Computed values

compound  symmetry  system  theory  remark  result  experimental value
CoSn4  P4/nbm  +1% equibiaxial strain in (001)  DFT-PBEsol  doubtful  DOS within ~0.2 eV of E_F 0.436 states/eV per atom; energy difference ΔE with respect to the unstrained lattice 2.499 meV/atom  -
MoCu3Co2  P-6m2  on the lattice of MoRu3Co2  DFT-PBEsol  -  DOS within ~0.2 eV of E_F 1.010 states/eV per atom; degree of spin polarisation around E_F -49.01 %; maximum local spin moment 1.718 Bohr magnetons  -
CrRhAs  P-62m  parallel (FM) spin order  WC  -  DOS within ~0.2 eV of E_F 0.944 states/eV per atom; degree of spin polarisation around E_F 28.62 %; maximum local spin moment 3.181 Bohr magnetons  CrRhAs (P-62m): ordered moment = 2.21 μB (for Cr, 3.5 K, neutron powder diffraction)
A15 Zr3Au  -  -  rev-vdW-DF2  -  DOS within ~0.2 eV of E_F 1.116 states/eV per atom  -
MnFeCoNi  I-4m2  at 12 GPa  DFT-PBEsol  -  DOS within ~0.2 eV of E_F 1.124 states/eV per atom; mean carrier speed at the Fermi energy 2.575 10⁵ m/s; degree of spin polarisation around E_F 34.51 %; maximum local spin moment 1.756 Bohr magnetons; magneto-crystalline anisotropy energy per atom (positive values indicate an easy axis) 0.021 meV/atom; magnetocrystalline anisotropy energy per unit volume (positive values favor an easy axis) 0.343 MJ/m³  -
Cr2Hf2C3  C2/m  -  DFT (LDA)  -  DOS within ~0.2 eV of E_F 0.621 states/eV per atom  -
ScPd3B  Pm-3m  -  HISS  -  DOS within ~0.2 eV of E_F 0.469 states/eV per atom; shear modulus (VRH average) 13.72 GPa; polycrystalline Young's modulus (Hill) 40.07 GPa; elastic constant C11 248.0 GPa; elastic constant C12 128.4 GPa; elastic constant C44 1.57 GPa  -
Sc4RhCo2Hg  R-3m  -2.4% equibiaxial strain in (0001)  DFT-PBEsol  -  DOS within ~0.2 eV of E_F 0.636 states/eV per atom; maximum local spin moment 0.000 Bohr magnetons; energy difference ΔE with respect to the unstrained lattice 10.45 meV/atom; average in-plane stress (σ_xx + σ_yy)/2 (tensile > 0) -4.209 GPa  -
Ni5Ge  Cmmm  -  DFT (r2SCAN)  -  DOS within ~0.2 eV of E_F 0.877 states/eV per atom; degree of spin polarisation around E_F -54.36 %; maximum local spin moment 0.437 Bohr magnetons  -
Nb2MoRu  P4/mmm  -  DFT (r2SCAN)  -  DOS within ~0.2 eV of E_F 0.426 states/eV per atom; mean carrier speed at the Fermi energy 4.187 10⁵ m/s  -
tantalum(IV) selenide  R-3m  -0.8% equibiaxial strain in (0001)  rev-vdW-DF2  -  DOS within ~0.2 eV of E_F 0.535 states/eV per atom; mean carrier speed at the Fermi energy 5.178 10⁵ m/s; energy difference ΔE with respect to the unstrained lattice 1.324 meV/atom; average in-plane stress (σ_xx + σ_yy)/2 (tensile > 0) -1.138 GPa  -
CdCu8  I4/mmm  -  hybrid DFT (HSE06)  -  DOS within ~0.2 eV of E_F 0.240 states/eV per atom  -
ZrFeCo4  F-43m  under biaxial strain of -3.6% in the (001) plane, other dimensions fixed  DFT (LDA)  -  DOS within ~0.2 eV of E_F 1.204 states/eV per atom; degree of spin polarisation around E_F -43.71 %; maximum local spin moment 2.613 Bohr magnetons; magneto-crystalline anisotropy energy per atom (positive values indicate an easy axis) -0.003 meV/atom; magnetocrystalline anisotropy energy per unit volume (positive values favor an easy axis) -0.048 MJ/m³; orbital magnetic moment of the most magnetic element 0.063 Bohr magnetons  -
ZrCr4Co  P4/mmm  -  PBEsol+SOC  doubtful  DOS within ~0.2 eV of E_F 1.091 states/eV per atom; maximum local spin moment 1.714 Bohr magnetons; maximum on-site orbital magnetic moment (absolute value) 0.037 Bohr magnetons  -
Sc5Pt4Li  P4/mmm  under biaxial strain of -2.4% in the (001) plane, other dimensions fixed  DFT (LDA)  -  DOS within ~0.2 eV of E_F 0.814 states/eV per atom  -
MoPt4  I4/m  +2.4% equibiaxial strain in (001)  DFT (r2SCAN)  -  DOS within ~0.2 eV of E_F 0.872 states/eV per atom; average in-plane stress (σ_xx + σ_yy)/2 (tensile > 0) 7.675 GPa  -
BaPbTa2S6  P4/mmm  -  DFT-PBEsol  doubtful  DOS within ~0.2 eV of E_F 0.303 states/eV per atom  -
Fe5CoNi  Cm  -1.5% biaxial strain in the (100) plane  optB88-vdW  -  DOS within ~0.2 eV of E_F 0.882 states/eV per atom; degree of spin polarisation around E_F -58.99 %; maximum local spin moment 2.648 Bohr magnetons  -
ScPd2Co  P4/mmm  -  PBEsol+SOC  -  DOS within ~0.2 eV of E_F 1.023 states/eV per atom; maximum local spin moment 1.516 Bohr magnetons; maximum on-site orbital magnetic moment (absolute value) 0.132 Bohr magnetons  -
Ta3CoNi2Si3  P3m1  -  MN15-L  -  DOS within ~0.2 eV of E_F 0.563 states/eV per atom  -
Fe2Li6CuAg  Cm  -  DFT (r2SCAN)  -  DOS within ~0.2 eV of E_F 0.454 states/eV per atom; degree of spin polarisation around E_F -41.39 %; maximum local spin moment 2.877 Bohr magnetons  -
TiRh  P4/mmm  ε_[001] = -1.5%, uniaxial  DFT-PBEsol  doubtful: the average over energy may be far from the value at the Fermi level itself, and can even change the other way  DOS within ~0.2 eV of E_F 1.263 states/eV per atom  -
Cs2Sc2Bi2S  I4/mmm  -  r2SCAN-L  -  DOS within ~0.2 eV of E_F 0.277 states/eV per atom  -
Ca2IrInO6  C2/m  -  DFT-PBEsol  -  DOS within ~0.2 eV of E_F 0.492 states/eV per atom; maximum local spin moment 1.049 Bohr magnetons  -
Pd2ZrPb3  Fmm2  -  hybrid DFT (HSE06)  -  DOS within ~0.2 eV of E_F 0.400 states/eV per atom; shear modulus (VRH average) 23.37 GPa; polycrystalline Young's modulus (Hill) 64.42 GPa; polycrystalline Poisson's ratio ν (Hill average) 0.378; longitudinal acoustic velocity (polycrystalline average) 3.210 km/s; speed of sound (shear waves, polycrystal) 1.422 km/s  -
boron monoselenide  F-43m  -  hybrid DFT (HSE06)  -  DOS within ~0.2 eV of E_F 0.717 states/eV per atom; mean carrier speed at the Fermi energy 7.463 10⁵ m/s  -
Fe2Al3  I4/mmm  -  DFT (r2SCAN)  doubtful  DOS within ~0.2 eV of E_F 0.841 states/eV per atom  -
CsTiS2  R3m  -  MVS  doubtful  DOS within ~0.2 eV of E_F 0.396 states/eV per atom; mean carrier speed at the Fermi energy 1.640 10⁵ m/s  -
Ga5Sn3  P4/mmm  -  hybrid DFT (HSE06)  doubtful: it relaxed to a cell whose proportions differ from the given one's by over 8%  DOS within ~0.2 eV of E_F 0.376 states/eV per atom  -
L12 NbRu3  Pm-3m  +2.4% uniaxial strain along [110], other dimensions held  vdW-DF  -  DOS within ~0.2 eV of E_F 1.185 states/eV per atom; mean carrier speed at the Fermi energy 4.591 10⁵ m/s  -
FeCo4In5  P4/mmm  -  DFT-PBEsol  -  DOS within ~0.2 eV of E_F 0.835 states/eV per atom; degree of spin polarisation around E_F -12.29 %; maximum local spin moment 2.233 Bohr magnetons  -
Mo2IrCu2Pt3  Pmm2  -  DFT-PBEsol  -  DOS within ~0.2 eV of E_F 0.872 states/eV per atom; shear modulus (VRH average) 88.93 GPa; polycrystalline Young's modulus (Hill) 240.6 GPa; polycrystalline Poisson's ratio ν (Hill average) 0.352; longitudinal acoustic velocity (polycrystalline average) 4.924 km/s; speed of sound (shear waves, polycrystal) 2.350 km/s  -